Calculations on TaNb2C3 (space group R32) with LDA yield a V/N of 11.2 Å³/atom.
In the lab, CdCl2 (R-3m) shows a volume of 24.94 Å³/atom (diffraction). Calculations on CdCl2 (space group R-3m) with LDA yield a V/N of 23.1 Å³/atom.
With PET-OMat-S (machine-learned potential), we obtain for GeScSbSe2Te2 (space group F222) a V/N of 28.6 Å³/atom.
Calculations on ordered AlP0.75As0.25 (space group #24) with PET-MAD-S 1.6+D3(BJ) (machine-learned potential) yield a V/N of 20.8 Å³/atom.
Experiment gives CdO (Fm-3m) a volume of 12.94 Å³/atom (diffraction). With PET-OMat-S (machine-learned potential), we obtain for rock salt CdO a V/N of 13.7 Å³/atom.
With PET-OMat-S (machine-learned potential), we obtain for ordered Ga0.5Al0.5As (space group #5) a V/N of 23.7 Å³/atom.
Calculations on Ba1 O3 Se1 (space group #11) with PBE yield a V/N of 18.8 Å³/atom.
Calculations on In4GaP5 (space group Imm2) with PBEsol yield a V/N of 24.3 Å³/atom.
As measured, Bi2 Te3 (R-3m) has a volume of 33.87 Å³/atom (diffraction). With PBEsol+D3(BJ), we obtain for Bi2 Te3 (space group #166) a V/N of 32.4 Å³/atom.
With EAM (force field), we obtain for Fe4 Ni1 (space group #69) a V/N of 11.5 Å³/atom.
With PBE, we obtain for Ba2ZnPBi (space group Ima2) a V/N of 33.7 Å³/atom.
With MACE-MPA-0+D3(BJ) (machine-learned potential), we obtain for ZnHgSSe (space group R3m) a V/N of 24.3 Å³/atom.
With MACE-MPA-0 (machine-learned potential), we obtain for Lu2Si4TaNbO16 (space group P-4m2) a V/N of 11.1 Å³/atom.
With PBEsol, we obtain for Bi1 In5 Sb4 (space group #160) a V/N of 35.3 Å³/atom.
Experimentally, ZrVSi (P4/nmm) has a volume of 16.41 Å³/atom (diffraction). With PET-OMat-S (machine-learned potential), we obtain for ZrVSi (space group P4/nmm) a V/N of 16.4 Å³/atom.
With PBE, we obtain for Al1 B1 N2 (space group #160) a V/N of 8.3 Å³/atom.